Simulation summary

Compound  Space group  experiment  Functional  ΔE_f [eV atom⁻¹]
UCoAs2  P4/nmm  -  DFT (r2SCAN)  -0.71
B2 MgAg  Pm-3m  formation enthalpy -37.6 kJ/mol, or -0.195 eV/atom (B2)  DFT (r2SCAN)  -0.21
tetragonal Ca2ZnN2  #139  formation enthalpy -378.9 kJ/mol (powder, high-temperature oxide melt drop solution calorimetry)  DFT (r2SCAN)  -0.87
Cs2SnO2  P21/m  -  vdW-DF-cx  -1.47